Calculations on wurtzite ZnTe in P63mc with WC yield a calculated E_g^dir of 1.228 eV. When ZnTe (P63mc) is measured, the band gap is 2.3 eV (nanostructure, micro-photoluminescence of single nanowires at room temperature).
With DFT (PBEsol), we obtain for AgNiRu2 in I4/mmm, #139 a ρ_0λ averaged over transport directions of 5.791 10⁻¹⁶ Ω m², a (ρλ)_ab of 5.062 10⁻¹⁶ Ω m², a c-axis resistivity–mean free path product of 8.133 10⁻¹⁶ Ω m², a Voigt-Reuss-Hill Poisson ratio ν_VRH of 0.349, a polycrystalline P-wave velocity of 5.548 km/s and a transverse wave speed c_T in a polycrystalline solid of 2.671 km/s.
With DFT (PBE), we obtain for MoTi in Pm-3m, #221 a near-Fermi-level density of states (DOS, window half-width ≈ 0.2 eV) of 1.680 states/eV per atom and an average band velocity magnitude at E_F of 4.282 10⁵ m/s.
With PW91, we obtain for rock-salt MgS in Fm-3m a calculated bandgap energy of 2.85 eV.
With DFT (PBEsol), we obtain for AuO2Sc in P63/mmc, #194 a crystallographic density D_x of 8.364 g/cc, a nearest-neighbor distance averaged over all atoms of 2.049 Å, a lattice parameter a of 3.221 Å, a unit-cell edge length c of 12.10 Å and a ⟨d_NN⟩ (Au site, 2-fold coordination) of 2.029 Å.
Calculations on HgNa2Se2 in I4/mmm, #139 with HSE06@PBE yield a calculated E_g^dir of 2.257 eV.
With WC, we obtain for WSiC2 in P3m1 (on the lattice of WAlC2) a near-Fermi-level density of states (DOS, window half-width ≈ 0.2 eV) of 0.327 states/eV per atom and an average band velocity magnitude at E_F of 3.803 10⁵ m/s.
With PET-OMAD-S+D3(BJ) (machine-learned potential), we obtain for ordered Cd0.5Zn0.5S in P-4m2, #115 a mean atomic volume of 21.2 A^3/atom.